Calculated properties

## Cs2KRbAu2P2 [Pm]
r2SCAN meta-GGA results
formation energy from the elements: -0.58 eV per atom

## tetragonal ZnPtIrZr [I-4m2, #119]
HSE06 hybrid DFT results
formation energy from the elements: -0.95 eV per atom

## Ba2AgCuAl6 [R-3m]
HSE06 hybrid DFT results
average volume per atom: 23.8 Å3/atom

## rhombohedral Zn3Hg4Se2Te5 [R3m, #160], +1.6% (11-20) biaxial strain
r2SCAN meta-GGA results
average volume per atom: 31.3 Å3/atom

## tetragonal Mo2ZrN [P4/nmm, #129]
r2SCAN meta-GGA results
formation energy from the elements: -0.94 eV per atom

## LaGeN2F [Cmcm], -0.8% uniaxial strain along [100]
r2SCAN meta-GGA results
average volume per atom: 15.8 Å3/atom

## NiAs-type MgSe, +0.75% (0001) biaxial strain
AM05 results
ΔE vs. the undeformed cell: 1.016 meV per atom
average in-plane stress (tensile positive): 1.031 GPa

## monoclinic ordered Ta0.5Nb0.5Pd2 [C2/m, #12]
rVV10 results
density of states within about 0.4 eV of the Fermi energy: 0.630 states/eV per atom

## cubic HfRaO3 [Pm-3m, #221]
HSE06 hybrid DFT results
remark: doubtful: it includes the strain energy of another functional's geometry
formation energy from the elements: -3.36 eV per atom

## monoclinic Ni2CuPt6Co3 [C2/m, #12]
r2SCAN meta-GGA results
average volume per atom: 13.4 Å3/atom

## Cu2CdTiS2Se2 [Fmm2]
HSE06 hybrid DFT results
calculated minimum direct band gap: 1.736 eV

## orthorhombic NiCoSc4Mg4 [Cmmm, #65]
HSE06 hybrid DFT results
formation energy from the elements: -0.28 eV per atom

## KZn2BO3Cl2 [R32]
DFT-LDA results
calculated energy band gap: 3.80 eV
experimental value: optical gap = 6.42 eV (UV absorption edge)

## tetragonal ordered Rb0.5K0.5NaSe [P4mm, #99]
ωB97X results
calculated energy band gap: 7.17 eV

## orthorhombic ordered Hf1.5Ti0.5Ge [Fmm2, #42]
WC results
formation energy from the elements: -0.66 eV per atom

## IrPdCuGa [F-43m], -2% biaxial strain in the (001) plane
HSEsol+SOC results
calculated energy band gap: 0.00 eV